Calculated properties

Task: estimate the r2SCAN result for the (110) NaCoPtO4 surface (space group Imma) (spin-unpolarized).
Answer: ionization potential 5.09 eV

Q: What does r2SCAN+U give for LuCu6Ta7O22 (space group P2/c)?
A: The bulk modulus is 201 GPa.

Q: What does optB86b-vdW give for Ta2Se (space group P4/nmm)?
A: The density is 12.93 g/cm³ and the states at Fermi level is 0.652 per eV per atom.

Task: estimate the r2SCAN result for the (0001) Y2Mg2Zn15 surface (space group R-3m).
Answer: surface energy 1.05 J/m2

Task: estimate the a model fitted to full electron-phonon transport (PBEsol, on bands fitted to HSE06's, with spin-orbit coupling) result for HfBr2 (space group P6_3/mmc) (carriers: holes).
Answer: best power factor with holes, as a mean over directions, by a model fitted to full matrix elements 94 μW/(cm K²)

Task: estimate the r2SCAN+rVV10 result for B3O3F3 (space group R-3c).
Answer: volume 12.3 Å³/atom

Q: What does PBEsol give for the (100) Sc4SbI5 surface (space group C2/m)?
A: The work function is 2.98 eV.

Q: What does r2SCAN give for Na5Ca3SbN (space group P4mm)?
A: The magnetic moment is 0.00 μB/atom.

Task: estimate the r2SCAN with the gap of HSE06, with independent particles result for half-Heusler ZrNiGe (space group F-43m).
Answer: film's extinction coefficient k at 365 nm 2.83 and film's refractive index n at 365 nm 4.48

Q: What does r2SCAN, harmonic give for rutile HfO2?
A: The lowest optical phonon at Γ (negative if imaginary) by r2SCAN is 96 cm⁻¹, the highest phonon at Γ without the LO shift by r2SCAN is 801 cm⁻¹, the lowest phonon among the waves that double the cell (negative if imaginary) by r2SCAN is 53 cm⁻¹, the most imaginary phonon (negative, or 0 if there is none) by r2SCAN is 0 cm⁻¹, the top of the phonon spectrum by r2SCAN is 801 cm⁻¹ and the mean phonon frequency by r2SCAN is 349 cm⁻¹.
Experiment gives HfO2 (P21/c) a highest zone-centre phonon of 773 cm⁻¹ (Raman scattering).

Task: estimate the Boltzmann equation in PET-MAD, on a structure that the potential relaxed and DFT didn't result for HgAl2SnAs4 (space group I-4) (temperature: 300, grain: 50).
Answer: mean lattice thermal conductivity in grains of 50 nm at 300 K by the Boltzmann equation in a learned potential 2.13 W/(m K)

Q: What does r2SCAN+rVV10 give for CdZnBr4 (space group I4_1cd) (temperature: 300)?
A: The lattice thermal conductivity in its best direction at 300 K by the Boltzmann equation in r2SCAN is 0.31 W/(m K), the mean lattice thermal conductivity with one isotope of each element at 300 K by the Boltzmann equation in r2SCAN is 0.29 W/(m K), the share of the heat-carrying phonons' scattering that is by four-phonon collisions at 300 K by the Boltzmann equation in r2SCAN is 17.5 %, the free path beyond which half of the heat is carried at 300 K by the Boltzmann equation in r2SCAN is 11.5 nm, the lattice thermal conductivity along a at 300 K by the Boltzmann equation in r2SCAN is 0.29 W/(m K) and the lattice thermal conductivity along b at 300 K by the Boltzmann equation in r2SCAN is 0.29 W/(m K).

Task: estimate the r2SCAN+U result for garnet-type Li3Lu3Mo2O12.
Answer: formation energy -2.81 eV/atom

Q: What does phonons alone in r2SCAN, at 300 K give for YZr2N3 (space group I4/mmm)?
A: The mean free path of electrons at 300 K in r2SCAN, with any correction for spin-orbit coupling is 5.2 nm and the phonon-limited resistivity at 300 K in r2SCAN, with any correction for spin-orbit coupling is 22.60 μΩ cm.

Task: estimate the r2SCAN result for K2CuAl3Te6 (space group C2/c).
Answer: formation energy -0.79 eV/atom

Q: What does r2SCAN+rVV10 give for the (201) CdBe2Te3 surface (space group P4_2/mnm)?
A: The surface energy is 0.36 J/m2.